Task: estimate the rVV10 result for a neutral aluminum-on-antimony antisite (AlSb) in InAlAsSb (Pmmn, orthorhombic) (supercell size: 32 atoms).
Answer: density of states within about 0.4 eV of the Fermi level 0.391 states/eV per atom

Q: What does GGA-PBEsol give for a neutral antimony-on-phosphorus antisite (SbP) in Ti$_4$C$_2$SbP (P$\bar{6}$m2, hexagonal) (supercell size: 32 atoms)?
A: The density of states within about 0.4 eV of the Fermi level is 0.501 states/eV per atom.

Task: estimate the GGA-PBEsol result for aluminum-site zinc (ZnAl) (6-fold site) in Ti$_6$Al$_7$ intermetallic (R$\bar{3}$m, rhombohedral) (1 out of 28).
Answer: density of states within about 0.4 eV of the Fermi level 0.664 states/eV per atom

Q: What does r²SCAN give for zirconium nickel silicide (ZrNiSi$_2$) (Cmcm, orthorhombic)?
A: The density of states within about 0.4 eV of the Fermi level is 0.226 states/eV per atom.

Q: What does v2-sregTM give for Nb$_3$Ru intermetallic (Pm$\bar{3}$n, cubic)?
A: The density of states within about 0.4 eV of the Fermi level is 0.757 states/eV per atom.

Q: What does r2SCAN+D3(BJ) give for a neutral missing zinc atom (VZn) in CaAg$_8$Zn$_4$ intermetallic (C2/m, monoclinic) (supercell size: 26 atoms)?
A: The density of states within about 0.4 eV of the Fermi level is 0.308 states/eV per atom.

Task: estimate the rev-vdW-DF2 result for a neutral missing rhodium atom (VRh) in Ir$_2$RhAl$_3$ intermetallic (P4/mmm, tetragonal) (supercell size: 24 atoms).
Answer: density of states within about 0.4 eV of the Fermi level 0.251 states/eV per atom

Q: What does PBEsol+D3(BJ) give for AuAl intermetallic (Pnma, orthorhombic)?
A: The density of states within about 0.4 eV of the Fermi level is 0.237 states/eV per atom.

Q: What does DFT-LDA give for Ag2CuTiS4 (I-42m)?
A: The density of states within about 0.4 eV of the Fermi level is 0.542 states/eV per atom.

Task: estimate the WC result for Ag substituting for In in Rh3In3Ga (R-3m) (16.7% Ag).
Answer: density of states within about 0.4 eV of the Fermi level 0.473 states/eV per atom

Q: What does optB86b-vdW give for Co substituting for Fe in RuFeP2 (Pmc21) (1 in 8)?
A: The density of states within about 0.4 eV of the Fermi level is 0.495 states/eV per atom, the net spin moment of the cell is 0.005 μB and the largest spin moment on one atom is 0.003 μB.

Q: What does GGA-PBEsol give for a neutral missing zirconium atom (VZr) in zirconium scandium nitride (ZrSc$_3$N$_4$) (Pm$\bar{3}$m, cubic) (supercell size: 32 atoms)?
A: The density of states within about 0.4 eV of the Fermi level is 0.065 states/eV per atom.

Task: estimate the r²SCAN result for strontium platinum phosphide (Sr$_4$Pt$_3$P) (Pmm2, orthorhombic).
Answer: density of states within about 0.4 eV of the Fermi level 0.289 states/eV per atom

Q: What does GGA-PBEsol give for a neutral Ni-on-Al antisite in Ti2Ir2NiCuAl2 (P-4m2) (32-atom cell)?
A: The density of states within about 0.4 eV of the Fermi level is 0.742 states/eV per atom.

In experiments on FePt (P4/mmm), the ordered moment is 2.8 μB (for Fe, by neutron diffraction, on a bulk sample). In experiments on FePt (L1_0, P4/mmm), the magnetic anisotropy constant is 6.6 MJ/m³ (uniaxial Ku).
Task: estimate the GGA-PBEsol result for L10 iron platinum.
Answer: density of states within about 0.4 eV of the Fermi level 0.787 states/eV per atom, spin polarisation near the Fermi level -29.21 %, largest spin moment on one atom 2.830 μB, magnetocrystalline anisotropy (positive for an easy axis) 1.460 meV/atom, magnetocrystalline anisotropy per volume (positive for an easy axis) 17.47 MJ/m³ and orbital moment of the most magnetic element 0.062 μB

Q: What does GGA-PBEsol give for TaNbWCo$_9$ intermetallic (C2, monoclinic) (remark: doubtful: it relaxed to a cell whose proportions differ from the given one's by over 8%)?
A: The density of states within about 0.4 eV of the Fermi level is 0.934 states/eV per atom.

Task: estimate the GAM result for a neutral gallium-on-iron antisite (GaFe) in Fe$_2$NiGa intermetallic (P4/mmm, tetragonal) (supercell size: 32 atoms).
Answer: density of states within about 0.4 eV of the Fermi level 0.717 states/eV per atom, spin polarisation near the Fermi level -51.37 %, net spin moment of the cell 39.07 μB and largest spin moment on one atom 2.629 μB

Task: estimate the HSE result for a neutral palladium-on-nickel antisite (PdNi) in tungsten palladium nickel germanide (WPdNi$_2$Ge$_2$) (P4mm, tetragonal) (supercell size: 24 atoms).
Answer: density of states within about 0.4 eV of the Fermi level 0.472 states/eV per atom

Task: estimate the r²SCAN result for W2AlInO8 (C2/c).
Answer: density of states within about 0.4 eV of the Fermi level 0.401 states/eV per atom and energy of mixing from WAlO4 and WInO4 in the I41/a structure 22.37 meV/atom

Q: What does DFT-LDA give for a neutral missing zirconium atom (VZr) (site 2 of 3) in zirconium titanium nitride (Zr$_7$TiN$_8$) (P4/mmm, tetragonal) (supercell size: 32 atoms)?
A: The density of states within about 0.4 eV of the Fermi level is 0.348 states/eV per atom.

Q: What does r²SCAN give for ScHf2Rh4Zn (R-3m)?
A: The density of states within about 0.4 eV of the Fermi level is 0.520 states/eV per atom.

Q: What does HISS give for titanium indium nitride (Ti$_6$In$_2$N) (P$\bar{3}$m1, trigonal)?
A: The density of states within about 0.4 eV of the Fermi level is 0.701 states/eV per atom.

Task: estimate the r²SCAN result for calcium-site tantalum (TaCa) in strontium calcium rhodium germanide (SrCaRh$_2$Ge$_2$) (P4mm, tetragonal) (1 out of 4).
Answer: density of states within about 0.4 eV of the Fermi level 0.505 states/eV per atom

Task: estimate the optPBE-vdW result for vanadium-site molybdenum (Mo$_\text{V}$) in VW$_2$GeSi$_5$ (I4mm, tetragonal) (1 out of 4).
Answer: density of states within about 0.4 eV of the Fermi level 0.248 states/eV per atom

Q: What does GGA-PBEsol give for NbMo$_3$Cu$_2$Al$_6$ intermetallic (P3m1, trigonal)?
A: The density of states within about 0.4 eV of the Fermi level is 0.436 states/eV per atom and the energy of mixing from Nb2CuAl3 and Mo2CuAl3 in the P63/mmc structure is -6.829 meV/atom.

Q: What does HSE give for a neutral copper-on-lanthanum antisite (CuLa) in La$_2$Ir$_3$CuAl$_4$ intermetallic (C222, orthorhombic) (supercell size: 30 atoms)?
A: The density of states within about 0.4 eV of the Fermi level is 0.478 states/eV per atom.

Task: estimate the GGA-PBEsol result for a neutral gallium-on-gold antisite (GaAu) (site 2 of 4) in Au$_4$Ga$_3$Sn$_3$ intermetallic (P3m1, trigonal) (supercell size: 40 atoms).
Answer: density of states within about 0.4 eV of the Fermi level 0.342 states/eV per atom

Q: What does GGA-PBEsol give for tantalum niobium carbide (TaNb$_2$C$_3$) (C2/m, monoclinic)?
A: The density of states within about 0.4 eV of the Fermi level is 0.334 states/eV per atom.

Task: estimate the r²SCAN result for vanadium molybdenum silicide (VMo$_4$Si$_3$) (I4/mcm, tetragonal).
Answer: density of states within about 0.4 eV of the Fermi level 0.593 states/eV per atom

Task: estimate the r²SCAN result for strontium ruthenium niobium oxide (Sr$_2$RuNbO$_6$) (Fm$\bar{3}$m, cubic).
Answer: density of states within about 0.4 eV of the Fermi level 0.274 states/eV per atom, spin polarisation near the Fermi level -81.07 % and largest spin moment on one atom 0.804 μB

Task: estimate the rev-vdW-DF2 result for tin-site bismuth (BiSn) (site 2 of 2) in zirconium niobium tin sulfide (ZrNbSn$_2$S$_8$) (Pm, monoclinic) (1 out of 8).
Answer: density of states within about 0.4 eV of the Fermi level 0.208 states/eV per atom

Task: estimate the GGA-PBEsol result for a neutral niobium-on-titanium antisite (NbTi) in TiNbMoGa intermetallic (P4mm, tetragonal) (supercell size: 32 atoms).
Answer: density of states within about 0.4 eV of the Fermi level 0.529 states/eV per atom